- Sr8Bi6PaSbO24 (P-1): HSE06 volume per atom 15 Å3/atom
- trigonal (SF₃)(BF₄) (#144), element: S: the Bethe-Salpeter equation for an X-ray absorption spectrum (on r2SCAN's bands) X-ray absorption cross section at the first maximum of the sulfur K edge from the Bethe–Salpeter equation 1.48 Mb
- NaMgAs (P4/nmm): r2SCAN+rVV10 density 2.99 g/cm^3, E_compound − E_competing phases -96 meV per atom, E_coh 2.79 eV/atom
- rhombohedral Ga₃VO₇ (#160): HSE06 computed band gap 5.0 eV
- Sc6RuSe2 (P-62m): PBEsol volume per atom 19 Å3/atom
- RuBeSi (Fdd2): r2SCAN volume per atom 11 Å3/atom
- Ba9Pb16Zr6Ti2O25Se2S14 (Fmm2), gap: HSE06: Meep, on r2SCAN with the gap of HSE06 reticle-induced offset in best focus between two pitches 6.8 nm, contrast of the reticle's dense line/space pattern 98.2 %
- trigonal Rb₃Sc(PO₄)₂ (#164): r2SCAN density 3.83 g/cm^3, E_compound − E_competing phases -49 meV per atom, E_coh 5.31 eV/atom
- rhombohedral Na₅Cr₃O₆ (#166), wavelength: 633, thickness: 10: r2SCAN minimum plasma frequency over polarization directions 0.00 eV, second-highest principal plasma energy divided by the highest 0.99, transparency bandwidth above the lowest plasmon energy 1.23 eV, optical reflectance for 633 nm light 18 %, LSPR quality factor −ε′/ε″ (λ = 633 nm) 0.00, CIELAB L* 33
- TlLa2VMo2O12 (C2/c): r2SCAN volume per atom 15 Å3/atom
- tetragonal Zn₂GaAl₂ (#139), spin-orbit: if heavy: anisotropic Eliashberg theory in r2SCAN anisotropic Eliashberg Tc with the r2SCAN functional (incl. SOC correction, if any) 2.5 K
- tetragonal HgCdZn₂S₄ (#121): r2SCAN+rVV10 bulk elastic modulus 71 GPa
- rhombohedral CoAlO₃ (#161): r2SCAN bulk elastic modulus 265 GPa
- tetragonal Zr₂TiGeO₈ (#82): r2SCAN+rVV10 pressure derivative of the average refractive index (dn/dP) -0.37 10⁻³ per GPa, maximum acousto-optical figure of merit n⁶p²/(ρv³) for longitudinal sound waves 0.83 10⁻¹⁵ s³/kg, max. Brillouin FOM (n⁷p²/ρv) 72.0 10⁻⁹ m² s/kg
- tetragonal MgCu₅Cd₄ (#83): r2SCAN magnetization M 0.0 Bohr magnetons per atom
- monoclinic PbVO₃ (#11): r2SCAN+U density 6.84 g/cm^3, E_compound − E_competing phases 2 meV per atom
- tetragonal Ti₄NbN₄ (#87): PBEsol bulk elastic modulus 266 GPa
- hexagonal WMoSe₂S₂ (#187): HSE06+D3 computed minimum direct band gap 1.14 eV, computed energy gap including spin-orbit interaction 0.89 eV, density 7.83 g/cm^3, E_compound − E_competing phases 45 meV per atom [observed: WMoSe2S2 (alloy, P63/mmc): optical gap = 1.74 eV (nanostructure, UV-Vis absorbance)]
- Ti3Nb3W2O16 (C2/m): optB86b-vdW density 6.43 g/cm^3, N(EF) 0.582 per eV per atom
- Pt2GeO6 (Pnnm), temperature: 300: HSE06 component of the lattice thermal conductivity tensor along c at 300 K (DFT-HSE06, BTE) 46.87 W m⁻¹ K⁻¹
- Li2AsP (P21/c): r2SCAN formation energy per atom -0.6 eV/atom
- trigonal Ni₂MnCl₆ (#164): r2SCAN+U+rVV10 (remark: the magnetic order is undecided) magnetization M 0.0 Bohr magnetons per atom
- monoclinic Cu₂Ta₄O₁₁ (#15), temperature: 300: r2SCAN+U phonon thermal conductivity in the c direction at 300 K from the BTE with r2SCAN+U force constants 2.90 W m⁻¹ K⁻¹
- tetragonal Sc₅GeS₄ (#87): r2SCAN G 63 GPa, modulus of elasticity in tension 156 GPa